{"formula": "tetragonal Ag3Te2 (silver telluride)", "sg": "P4mm", "xc": "SevenNet-0 (machine-learned potential)", "min. optical phonon freq. at Γ (imag. as negative) [cm⁻¹]": 32.66}
{"formula": "trigonal CdHg2Te3 (cadmium mercury telluride)", "sg": "P3m1", "xc": "WC", "remark": "doubtful: it includes the strain energy of another functional's geometry", "E_f [eV per atom]": -0.2}
{"formula": "tetragonal Y-Pt-Ni compound Y3PtNi2", "sg": "P4/mmm", "xc": "optB88-vdW", "electronic DOS in a window of about ±0.2 eV centered on the Fermi energy [states/eV per atom]": 0.653}
{"formula": "orthorhombic Mo-Pt compound MoPt2", "sg": "Immm", "case": "-1.6% biaxial strain in the (100) plane", "xc": "PBEsol+DMFT", "largest long-lived d-shell local moment in the paramagnetic state [μ_B]": 0.125, "max. instantaneous d moment [μ_B]": 1.788, "quasiparticle mass renormalization": 1.081}
{"formula": "monoclinic bromine", "sg": "P2_1/c", "xc": "rVV10", "remark": "without LO-TO splitting", "highest Γ-point phonon frequency [cm⁻¹]": 223, "observed": "Br (Cmce): highest zone-centre phonon = 302 cm⁻¹ (Raman spectroscopy)"}
{"formula": "cubic Rb3AlH6 (rubidium aluminum hydride)", "sg": "Fm-3m", "xc": "GGA-PBEsol", "bulk modulus B_0 [GPa]": 23}
{"formula": "Hg5S3SeTe", "sg": "R3m", "xc": "Stillinger-Weber (force field)", "isotropic shear modulus μ (Hill approximation) [GPa]": 18.98, "E_Hill [GPa]": 51.30, "second-order elastic constant C11 [GPa]": 82.79, "second-order elastic constant C12 [GPa]": 44.62, "second-order elastic constant C13 [GPa]": 42.94, "second-order elastic constant C33 [GPa]": 91.52}
{"formula": "monoclinic Sr2TlGa3P4 (strontium thallium gallium phosphide)", "sg": "Cm", "xc": "HSE", "theoretical VBM–CBM gap [eV]": 0.6}
{"formula": "trigonal O6SnTeZn", "sg": "P312", "case": "on the lattice of CdSnTeO6", "xc": "PBEsol+D3(BJ)+U", "theoretical VBM–CBM gap [eV]": 1.0}
{"formula": "tetragonal Ta-Pt-Ni compound TaPt2Ni", "sg": "I4/mmm", "xc": "r²SCAN", "phonon resistivity ρ_ph perpendicular to c at T = 300 K [μΩ-cm]": 11.16, "phonon contribution to the c-axis resistivity at 300 K [μΩ-cm]": 8.418, "electron-phonon coupling constant λ": 0.180, "mean free path of electrons at 300 K [nm]": 13.50}
{"formula": "tetragonal ordered Cs0.5Rb0.5LiS", "sg": "P4mm", "xc": "evGW0@PBEsol", "theoretical VBM–CBM gap [eV]": 4.4}
{"formula": "A15 AuNb3", "case": "-0.5% biaxial strain in the (110) plane", "xc": "PET-MAD-S 1.6 (machine-learned potential)", "remark": "without LO-TO splitting", "highest Γ-point phonon frequency [cm⁻¹]": 271}